Simulation summary

At the PBEsol level, a hafnium dopant on a vanadium site in VZrO4F [C2/m] (1-in-4 replacement) shows a computed HOMO-LUMO energy gap ΔEHL of 0.465 eV.

At the HSE06 level, Pt5Zn3V [Imm2] shows a DOS within ~0.4 eV of EF of 0.439 states/eV per atom.

In experiments on undoped GaSe (R3m), the band gap is 2.0 eV. According to r2SCANh, Re substituting for Se (site 2 of 2) in γ-GaSe [R3m] (1 in 14) has a computed largest energy gap near the Fermi level of 1.255 eV, a computed HOMO-LUMO energy gap ΔEHL of 1.255 eV and a total spin magnetic moment of the cell of 3 μ_B.

At the HSEsol level, a (11-20) slab of cesium strontium bromide [R3c] (film thickness 8.4 Å) shows an ionization potential (IP) of 7.3 eV.

At the r2SCAN+D3(BJ)-ATM level, a phosphorus dopant on an arsenic site (4-fold site) in Zn2Cd2KAs3 [R-3m] (1-in-12 replacement) shows a substitution energy E_sub of 0.0 eV.

According to HSE06, a neutral zirconium vacancy (3-fold site) in InZr3N2 [P63/mmc] (36-atom simulation cell, with respect to the elemental phases) (remark: doubtful: it includes the strain energy of another functional's geometry) has an E_form of 2.6 eV.

At the r²SCAN level, GaIn2Mg6 [Immm] shows a DOS within ~0.4 eV of EF of 0.331 states/eV per atom and an excess enthalpy over a mechanical mixture of I4/mmm Mg8Ga and I4/mmm In8Ga of -86.74 meV per atom.

At the r²SCAN level, a (101) film of Co2PtNi2Al5 (about 8 Å thick (on the ordered crystal's own axes), with Cu for the outermost Al) (remark: doubtful) shows a work function Φ of 4.3 eV.

According to SevenNet-l3i5 (machine-learned potential), a sheet of HfSeTe [Pm] (1 layer) (remark: doubtful: it includes the strain energy of another functional's geometry) has a formation energy from the elements of -1.1 eV per atom.

At the PBEsol level, Co4Fe3Ge2 [P-3m1] shows a polycrystalline transverse sound velocity of 3.095 km s⁻¹ and a θD^el of 461.5 K.

At the evGW0@r2SCAN level, ordered LiCl0.5Br0.5 [I-42d] shows a computed largest energy gap near the Fermi level of 8.110 eV and a computed HOMO-LUMO energy gap ΔEHL of 8.110 eV.

At the MVS level, a hafnium dopant on a titanium site in Ni2TiTe3 [P21/m] (1-in-4 replacement) shows a DOS within ~0.4 eV of EF of 0.797 states/eV per atom.